Calculated properties

PET-MAD-S 1.6 (machine-learned potential) predicts that K2NaH2F [Cm] ((001) biaxial strain, ε = -2.4%) has a volume per atom of 18 Å³/atom.
SevenNet-0 (machine-learned potential) predicts that AgMg2AlTe4 [I-42m] (at 1.5 GPa) has a volume per atom of 32 Å³/atom.
r2SCAN+D3(BJ) predicts that Ba3SrTe2Br4 [Pm] has a volume per atom of 41 Å³/atom.
PET-MAD-S 1.6 (machine-learned potential) predicts that Na2BF5 [I4_1/amd] has a volume per atom of 13 Å³/atom.
DFT (PBEsol) gives WRuAl2 [Ama2] (remark: doubtful) a N(E) within ~0.2 eV of EF of 0.564 states/eV per atom.
DFT (r2SCAN) predicts that CdZn3SeTe3 [R3m] (pressure: 4 GPa) has a volume per atom of 27 Å³/atom.
PET-OMat-S (machine-learned potential) predicts that NiBiIn4 [P4/mmm] has an elastic stiffness c44 of 9.94 GPa, a Poisson's ratio (Voigt–Reuss–Hill average) of 0.352, a longitudinal sound speed in the polycrystalline material of 3.000 km s⁻¹, a polycrystalline transverse sound velocity of 1.434 km s⁻¹ and a Debye temperature from elastic constants of 161.7 K.
DFT (r2SCAN) predicts that NbNiSn [F-43m] has a N(E) within ~0.2 eV of EF of 1.148 states/eV per atom, an average electron speed at the Fermi level of 2.412 10⁵ m/s, a direction-averaged Drude plasma frequency of 3.496 eV and a direction-averaged ρλ of 11.02 10⁻¹⁶ Ω m².
DFT (PBEsol) predicts that Na2Li2SSe [P4mm] has a lowest zone-center optical phonon frequency (negative if imaginary) of 111.6 cm⁻¹, a direction-averaged lattice contribution to the thermal conductivity at 300 K of 2.599 W/mK, a phonon thermal conductivity κph in the plane normal to c at 300 K of 2.901 W/mK, a lattice thermal conductivity parallel to c (300 K) of 1.994 W/mK, an isotopically pure lattice thermal conductivity κ_pure at 300 K, averaged over x, y and z of 2.671 W/mK and an average ε∞ of 4.277.
DFT (r2SCAN) predicts that Ca2ZnAl6 [C2/m] has a N(E) within ~0.2 eV of EF of 0.345 states/eV per atom.
hybrid DFT (HSE06) predicts that CoNiAg [I4mm] (remark: doubtful: the cell isn't fully relaxed) has a formation energy per atom of 0.1 eV atom⁻¹.
DFT (PBEsol) gives Al2CO (aluminium monoxycarbide) [P-4m2] an orientationally averaged effective hole mass (harmonic average) of 0.690 m_e, a shear modulus (VRH average) of 92.19 GPa, an isotropic Young's modulus in the Voigt–Reuss–Hill (VRH) scheme of 230.9 GPa, an elastic stiffness c11 of 325.7 GPa and an elastic stiffness c12 of 80.67 GPa.
hybrid DFT (HSE06) gives KRb3I4Br2Cl2 [P1] (remark: doubtful) an orientationally averaged effective hole mass (harmonic average) of 2.398 m_e.
mBJ predicts that Cs2TlVSe4 [I-42m] (remark: doubtful) has an effective mass of electrons of 1.99 m_e.
AM05 gives L21 YPd2Sn (pressure: 2.5 GPa) (remark: without LO-TO splitting) a highest optical phonon frequency at Γ of 182 cm⁻¹.
DFT (PBEsol) predicts that TiRuAs [P-62m] has an elastic stiffness c33 of 306.5 GPa, an elastic stiffness c44 of 83.83 GPa, a Poisson's ratio (Voigt–Reuss–Hill average) of 0.315, a longitudinal sound speed in the polycrystalline material of 6.266 km s⁻¹, a polycrystalline transverse sound velocity of 3.256 km s⁻¹ and a Debye temperature from elastic constants of 443.4 K.
r2SCANh gives Cr2S3Se [P3m1] (pressure: 2 GPa) a calculated minimum direct band gap of 1.035 eV.
DFT (PBEsol) predicts that Cs3TaS2Se2 [Fmm2] ((001) biaxial strain, ε = +2%) has an energy relative to the unstrained structure of 3.328 meV atom⁻¹ and an average in-plane stress (tensile positive) of 0.680 GPa.
MACE-MPA-0 (machine-learned potential) predicts that InGa6P7 [Imm2] ((001) biaxial strain, ε = +0.8%) has a volume per atom of 22 Å³/atom.
DFT-LDA predicts that AlBN2 [Cm] ((100) biaxial strain, ε = +1%) has a volume per atom of 9 Å³/atom.
SG4 gives LaRh2In3 [P6/mmm] a N(E) within ~0.4 eV of EF of 0.743 states/eV per atom.
DFT (PBEsol) predicts that CdZn6O7 [R3m] has a volume per atom of 12 Å³/atom.
DFT-LDA gives In2Al5P4As3 [R3m] a calculated minimum direct band gap of 1.117 eV.
DFT (r2SCAN) predicts that Hf2V3Pt [R-3m] (uniaxial ε_[0001] = +1.5%, ε⊥ = 0) has a mean nearest-neighbor separation of 2.708 Å, a minimum first-shell coordination distance d_min of Hf of 2.985 Å and a distance from hafnium to the furthest atom in its first coordination sphere of 3.325 Å.
PET-MAD-S 1.6 (machine-learned potential) gives CuO (copper monoxide) [P4_2/mmc] ((100) biaxial strain, ε = +3%) an energy relative to the unstrained structure of 19.95 meV atom⁻¹ and an average in-plane stress (tensile positive) of 9.797 GPa.
DFT (PBEsol) predicts that C49 hafnium digermanide (uniaxial ε_[001] = +2%, ε⊥ = 0) (remark: without LO-TO splitting) has a highest optical phonon frequency at Γ of 227 cm⁻¹.
DFT-LDA predicts that TaAgNi2 [I4/mmm] has a N(E) within ~0.2 eV of EF of 0.958 states/eV per atom and an average electron speed at the Fermi level of 2.390 10⁵ m/s.
rev-vdW-DF2 gives Li2BiSbSe4 [P2/m] (remark: without LO-TO splitting) a highest optical phonon frequency at Γ of 240 cm⁻¹.
TASK predicts that FrCsPb2F6 [Fm-3m] ((111) biaxial strain, ε = -2.4%) has a calculated Eg of 4.6 eV.
Experimentally, YB2C2 (P4/mbm) has a Debye temperature of 680 K (polycrystal, calorimetric, T^3 term of the heat capacity). PET-OMAD-S (machine-learned potential) predicts that YB2C2 [I4/mcm] has an elastic stiffness c44 of 80.30 GPa, a Poisson's ratio (Voigt–Reuss–Hill average) of 0.224, a longitudinal sound speed in the polycrystalline material of 8.781 km s⁻¹, a polycrystalline transverse sound velocity of 5.239 km s⁻¹ and a Debye temperature from elastic constants of 802.2 K.
SevenNet-l3i5 (machine-learned potential) predicts that WGe [P2_13] (ε_[111] = -3%, uniaxial) has an energy relative to the unstrained structure of 6.686 meV atom⁻¹ and a uniaxial normal stress (compression negative) of -4.525 GPa.
DFT (r2SCAN) predicts that Li2CdSnS4 [I-42m] ((001) plane strained biaxially by +3%, remaining dimensions unchanged) has a mean nearest-neighbor separation of 2.465 Å, a minimum first-shell coordination distance d_min of Li of 2.491 Å and a distance from lithium to the furthest atom in its first coordination sphere of 2.491 Å.